First-principles data

Within SevenNet-0 (machine-learned potential), ordered Mg₀.₇₅Cd₀.₂₅O in Cmmm is found to have a mean atomic volume of 11 A^3/atom.

Within r²SCAN, Ni₂B in P6₃/mmc (constrained to the Pt₂B lattice) (remark: without LO-TO splitting) is found to have an ω_max(Γ) of 443 cm^-1.

Zr₂Cd in I4/mmm was studied in BLYP (remark: without LO-TO splitting), where its ω_max(Γ) equals 168 cm^-1.

Within HSE, BaIn₄Bi₂ in C2/m is found to have a mean atomic volume of 32 A^3/atom.

Within r²SCAN-L, MgGa₂ in P6/mmm is found to have a mean atomic volume of 18 A^3/atom. When MgGa2 (P63/mmc) is measured, the volume is 19.01 Å³/atom (diffraction).

ScTeBr in C2/m was studied in LDA, where its mean atomic volume equals 32 A^3/atom.

MgLaPd₂Ga in I4̄m2 was studied in TM, where its electronic DOS in a window of about ±0.2 eV centered on the Fermi energy equals 0.577 states/eV per atom.

CdP₂ in P6₃/mmc was studied in BEEF-vdW (remark: without LO-TO splitting), where its ω_max(Γ) equals 511 cm^-1. In experiments on CdP2 (P43212), the highest zone-centre phonon is 465.7 cm⁻¹ (single crystal, infrared reflectance).

Within GGA-PBEsol, MoW₂N₆ in C222 is found to have a K0 of 104 GPa.

Within r²SCAN+SOC, Hf2ZrTiSi2 in Fmm2 is found to have an electronic DOS in a window of about ±0.2 eV centered on the Fermi energy of 0.420 states/eV per atom.

Within GGA-PBEsol, MnZrF₆ in R3̄ is found to have a mean atomic volume of 17 A^3/atom.

Within HSE, Cs₂ZnSiTe₄ in I4̄2m is found to have a formation energy of -0.7 eV/atom.

Zr₆CuGa in Pm3̄ was studied in GGA-PBEsol, where its mean atomic volume equals 20 A^3/atom.

TiWTaC₃ in P3m1 was studied in HISS, where its computed band gap equals 0.0 eV.

Within r²SCAN, Ga₃AlN₃P in P3m1 (remark: doubtful) is found to have an ab-plane electron-phonon resistivity at 300 K of 32.38 μΩ cm, a phonon resistivity ρph parallel to c at T = 300 K of 38.02 μΩ cm, an electron-phonon coupling strength λ of 0.149 and an electronic mean free path ℓ at 300 K of 47.34 nm.

Nb₃B₄ in Immm was studied in WC, where its formation energy equals -0.8 eV/atom.

MnW₃B₈ in Fmmm was studied in r²SCAN (remark: not the ground state), where its electronic DOS in a window of about ±0.4 eV centered on the Fermi energy equals 0.370 states/eV per atom, its spin polarization near the Fermi level equals 9.28 %, its Γ-point frequency of the computational cell's topmost phonon branch equals 863.4 cm^-1 and its maximum site-projected spin moment equals 3.705 μB.

CsAgMgTe2 in I-4m2 was studied in mBEEF, where its mean atomic volume equals 35 A^3/atom.

Bi₂OS₂ in P4/nmm ((001)-plane biaxial strain: +2%) was studied in PET-MAD-S 1.6+D3(BJ) (machine-learned potential), where its E_strain equals 9.469 meV atom⁻¹ and its average in-plane stress (tensile positive) equals 3.434 GPa.

GaPSSe3 in P1 (+0.5% biaxial strain in the (001) plane) was studied in r²SCAN, where its softest optical mode frequency at q = 0 (negative if unstable) equals 60.07 cm^-1, its one-third of the trace of the high-frequency dielectric tensor equals 6.028 and its orientationally averaged refractive index in the long-wavelength limit equals 2.455.

Cd4Zn4S7Se in P3m1 (on the lattice of Mg4Zn4S7Se) was studied in r²SCAN, where its computed lowest direct bandgap equals 1.410 eV.

Within r²SCAN, SnGe4 in R3m is found to have a softest optical mode frequency at q = 0 (negative if unstable) of 39.65 cm^-1.

BaCu₄As₂ in Cmmm (constrained to the BaCu₄P₂ lattice) was studied in r²SCAN, where its electronic DOS in a window of about ±0.2 eV centered on the Fermi energy equals 0.357 states/eV per atom.

Within GGA-PBEsol, AlBNP in P3m1 (at 20 GPa) is found to have a mean atomic volume of 10 A^3/atom.

Pt2RhCu3 in P4/mmm was studied in HISS, where its electronic DOS in a window of about ±0.2 eV centered on the Fermi energy equals 0.297 states/eV per atom, its spin polarization near the Fermi level equals -14.81 % and its maximum site-projected spin moment equals 1.539 μB.

SrMgS₂O₈ in R3̄ was studied in HISS, where its computed lowest direct bandgap equals 9.489 eV, its Hill-averaged shear modulus GH equals 38.18 GPa, its Hill-averaged Young's modulus equals 94.10 GPa, its stiffness matrix element C11 equals 127.7 GPa, its stiffness matrix element C12 equals 37.40 GPa and its stiffness matrix element C13 equals 35.44 GPa.

HfMoS₂Te₂ in P6̄m2 was studied in r²SCAN+rVV10, where its unit-cell parameter a equals 3.530 angstrom, its c equals 13.24 angstrom, its density ρ equals 6.903 g/cm^3 and its average nearest-neighbor distance ⟨dNN⟩ equals 2.642 angstrom.

Within vdW-DF3-opt1, Ba2ScAuO6 in Fm-3m is found to have a mean atomic volume of 14 A^3/atom.

Within HSE06+D3(BJ), ordered In₀.₂₅Ga₀.₇₅Se₀.₈₇₅S₀.₁₂₅ in P3m1 is found to have a formation energy of -0.6 eV/atom.

RuWO4 in I41md was studied in LDA, where its mean atomic volume equals 11 A^3/atom.

Within GGA-PBEsol, BeHg₄SSe₄ in R3m is found to have a formation energy of -0.2 eV/atom.

SrNbSbO₆ in P312 was studied in GGA-PBEsol, where its mean atomic volume equals 14 A^3/atom.